Simulation summary

formula	symmetry	case	functional	remark	result	lab value
Sb2Te3 (antimony telluride)	R-3m	+1% isotropic strain within the (0001) plane	PBE+D3(BJ)	-	strain perpendicular to the (0001) plane -1.067 %	-
Li3PSeS3	Ama2	-	LDA	doubtful: it includes the strain energy of another functional's geometry	energy relative to the Cm ordering 2.825 meV/atom	-
Co2ZrSi2	I4/mmm	+3% uniaxial strain along [001]	GGA-PBE	-	volume 13.7 A^3/atom	-
beta-tin nitride	P63/m	-	GGA-PBE	doubtful: it includes the strain energy of another functional's geometry	total-energy difference E − E_P31c -0.08 meV/atom	-
TiN (titanium nitride)	-	-	LDA	without LO-TO splitting	highest phonon wavenumber at q = 0 (without LO–TO splitting) 553 cm⁻¹	-
GaBP2	P-4m2	-	LDA	doubtful: the gap is so narrow that the bands may be crossed or inverted	calculated electronic band gap 0.12 eV	-
AgMgAuSn	F-43m	lattice parameters set to LiMgAuSn values	LDA (VWN)	-	electronic density of states near the Fermi level (within about 0.2 eV) 0.292 states/eV per atom; avg. Fermi velocity vF 8.897 10⁵ m/s	-
ordered W0.75Mo0.25Ge0.25Si1.75	Cm	-	r2SCAN+rVV10	-	electronic density of states near the Fermi level (within about 0.4 eV) 0.109 states/eV per atom	-
InAl2N2As	Imm2	-	PET-OMat-S (machine-learned potential)	-	B0 98 GPa	-
tsumoite (bismuth monotelluride)	-	+1.6% isotropic strain within the (0001) plane	PET-MAD-S 1.6+D3(BJ) (machine-learned potential)	-	volume 35.1 A^3/atom	unstrained BiTe (P-3m1): volume = 33.94 Å³/atom (diffraction)
Sc3CoB2C2	Imm2	-	PET-OMat-S (machine-learned potential)	-	B0 154 GPa	-
InGaNSb	P3m1	-1% isotropic strain within the (0001) plane	LDA	-	volume 20.7 A^3/atom	-
SeS	C2	C2 order with 33% unlike pairs	PBE+D3(BJ)	-	volume 24.0 A^3/atom	-
Pb2SnSeTe2	P-3m1	-	GGA-PBE	-	CBM effective mass 0.13 m0	-
ZnIn2S4 (zinc indium sulfide)	I-4	-	GGA-PBEsol	-	heat of formation -0.65 eV atom⁻¹	-
ordered CdS0.6Te0.4	I-4m2	-	PBEsol+D3(BJ)	-	volume 27.7 A^3/atom	-